Experimentally, Sn (Fd-3m) has a volume of 34.19 Å³/atom (diffraction). PBE gives diamond cubic Sn a cell volume per atom of 37 Å3/atom.
PET-OMAD-S (machine-learned potential) predicts that tetragonal TaTiC₂ in P4/mmm has an elastic stiffness coefficient c44 of 130.6 GPa, a Poisson's ratio (Voigt–Reuss–Hill average) of 0.239, a longitudinal wave speed c_L in a polycrystal of 7.043 km/s, a polycrystalline shear wave velocity of 4.125 km/s and a Debye temperature from elastic wave velocities of 623.0 K.
PBEsol gives tetragonal Ti₂Fe in I4/mcm a cell volume per atom of 14 Å3/atom.
As measured, NbC (Fm-3m) at ambient pressure has a volume of 11.16 Å³/atom (diffraction). PBE predicts that rock-salt NbC in Fm3̄m (pressure: 5 GPa) has a cell volume per atom of 11 Å3/atom.
PBEsol gives TiAlN2 in P-4m2 a cell length a of 3.169 Å, a c lattice constant of 4.482 Å, a density of 3.794 g/cm3 and an average nearest-neighbor distance of 1.929 Å.
Measurements on SiC (3C (zinc blende), F-43m) at ambient pressure find a highest zone-centre phonon of 797.5 cm⁻¹ (292 K, FTIR reflectance). PBEsol predicts that 3C-SiC in F-43m (at 2 GPa) (remark: without LO-TO splitting) has a highest Γ-point phonon frequency of 797 cm-1.
PET-OMat-S (machine-learned potential) gives tetragonal Ti₂AlCu in P4mm a G_H of 55.01 GPa, a Hill-averaged Young's modulus of 142.4 GPa, an elastic stiffness coefficient c11 of 175.1 GPa, an elastic stiffness coefficient c12 of 62.35 GPa, an elastic stiffness coefficient c13 of 103.3 GPa and an elastic stiffness coefficient c33 of 151.0 GPa.
optB86b-vdW gives trigonal Nb₂TaC₃ in P3̄m1 (using the Hf₂TaC₃ cell parameters) a DOS within ~0.2 eV of E_F of 0.356 states/eV per atom.
PBEsol gives hexagonal Ag₃Rh in P6̄m2 (remark: doubtful) a net magnetization of 0.1 μB/atom.
SevenNet-l3i5 (machine-learned potential) gives tetragonal CaCuO₂ in P4/mmm a softest optical mode frequency at q = 0 (negative if unstable) of 113.3 cm-1.
PET-OMAD-S (machine-learned potential) gives cubic ordered RbI₀.₇₅Br₀.₂₅ in Pm3̄m a polycrystalline shear wave velocity of 1.210 km/s and a Debye temperature from elastic wave velocities of 111.6 K.
PBEsol predicts that CsCl-type MgPd in Pm3̄m ((001)-plane biaxial strain: +2%) (remark: doubtful) has a Fermi-surface average of v_F of 7.380 10⁵ m/s and an energy relative to the unstrained structure of -4.860 meV per atom.
SCC-DFTB (tight binding) gives hcp Ag in P6₃/mmc (uniaxial strain ε = +3% along [11̄00]) a DOS within ~0.2 eV of E_F of 0.352 states/eV per atom, a Fermi-surface average of v_F of 11.11 10⁵ m/s, an energy relative to the unstrained structure of 2.822 meV per atom and a uniaxial stress (tension positive) of 1.304 GPa.
r2SCAN gives LuS in Fm-3m (on the lattice of ScS) an intrinsic resistivity at 300 K of 16 μΩ cm.
PBEsol predicts that trigonal Ta₂Ag in P3̄m1 (using the Mo₂Ag cell parameters) has a softest optical mode frequency at q = 0 (negative if unstable) of 43.06 cm-1.
r2SCAN gives In in I4/mmm (+2% uniaxial strain along [100]) a DOS within ~0.2 eV of E_F of 0.427 states/eV per atom, a Fermi-surface average of v_F of 15.62 10⁵ m/s and a uniaxial stress (tension positive) of 0.141 GPa.
Experimentally, InN (P63mc) has a volume of 15.39 Å³/atom (diffraction). r2SCAN gives InN a cell volume per atom of 16 Å3/atom.
Experiment gives AuIn2 (Fm-3m) at ambient pressure a volume of 22.91 Å³/atom (diffraction). PBEsol predicts that blue gold (AuIn₂) (pressure: 8 GPa) has a cell volume per atom of 21 Å3/atom.
PBEsol predicts that tetragonal Ga₂AlP₃ in I4̄m2 (remark: without LO-TO splitting) has a highest Γ-point phonon frequency of 445 cm-1.
Experiment gives Re (P63/mmc) a volume of 14.71 Å³/atom (diffraction). LDA predicts that hcp Re in P63/mmc has a cell volume per atom of 14 Å3/atom.
As measured, ReO3 (Pm-3m) at ambient pressure has a volume of 13.02 Å³/atom (diffraction). PBEsol predicts that cubic ReO3 in Pm-3m (at 20 GPa) has a cell volume per atom of 13 Å3/atom.
As measured, Ti (P63/mmc) has a volume of 17.66 Å³/atom (diffraction). MEAM (force field) predicts that Ti in P6/mmm has a cell volume per atom of 18 Å3/atom.
HSE06 predicts that trigonal In₂ScN₃ in P3̄m1 has a calculated minimum direct band gap of 2.304 eV.
When unstrained PbTe (rocksalt, Fm-3m) is measured, the smallest direct gap is 0.32 eV (300 K, direct). PBE0 predicts that rock-salt PbTe ((001)-plane biaxial strain: +2.25%) has a calculated minimum direct band gap of 1.675 eV.
As measured, CsI (CsCl structure, Pm-3m) has a longitudinal speed of sound of 2.212 km/s (polycrystal, derived from elastic constants and density, VRH average), a transverse speed of sound of 1.267 km/s (polycrystal, derived from elastic constants and density, VRH average) and a Debye temperature of 128 K (calorimetric, near 0 K, low-temperature specific heat). PET-OMAD-S (machine-learned potential) gives B1 CsI a longitudinal wave speed c_L in a polycrystal of 1.914 km/s, a polycrystalline shear wave velocity of 0.985 km/s and a Debye temperature from elastic wave velocities of 86.06 K.
PBEsol+D3 predicts that trigonal ordered Mg₀.₅Zn₀.₅Se in P3m1 ((0001)-plane biaxial strain: +1%) has a cell volume per atom of 24 Å3/atom.
As measured, Mo (Im-3m) has a product of resistivity and mean free path of 7.7 10⁻¹⁶ Ω m² (film, 295 K, by Fuchs' model, Fuchs-Sondheimer fit of resistivity against thickness). As measured, unstrained Mo (Im-3m) has a plasma energy of 7.5 eV. PBEsol gives Mo ([110]–[001] shear strain: +3%) a DOS within ~0.2 eV of E_F of 0.611 states/eV per atom, a Fermi-surface average of v_F of 8.115 10⁵ m/s, a ħω_p (directional average) of 8.879 eV, a ⟨ρλ⟩ (orientational average) of 5.808 10⁻¹⁶ Ω m², an energy relative to the unstrained structure of 5.052 meV per atom and a shearing stress (τ) of 3.258 GPa.
WC predicts that rhombohedral ordered Si₀.₅Ge₀.₅ in R3̄m has a calculated minimum direct band gap of 0.429 eV.
Measurements on Cs2AgBiCl6 (elpasolite (double perovskite), Fm-3m) at ambient pressure find a band gap of 2.77 eV (powder, indirect). LDA (VWN) predicts that Cs2AgBiCl6 double perovskite in Fm-3m (at 4 GPa) has a calculated band gap of 1.4 eV.
As measured, GaAs (F-43m) has a band gap of 1.42 eV (sphalerite, 298 K). r2SCAN+D4 gives GaAs a calculated band gap of 1.0 eV.
PW91 predicts that cubic Rb₃W in Fm3̄m (remark: doubtful: the cell and its end members may not have kept one structure) has a ΔH_mix from the Im3̄m end members Rb and W of 1892 meV per atom.
MACE-MPA-0 (machine-learned potential) gives TiMoN in I41md a G_H of 92.95 GPa, a Hill-averaged Young's modulus of 246.3 GPa, an elastic stiffness coefficient c11 of 483.4 GPa, an elastic stiffness coefficient c12 of 164.0 GPa, an elastic stiffness coefficient c13 of 189.4 GPa and an elastic stiffness coefficient c33 of 223.6 GPa.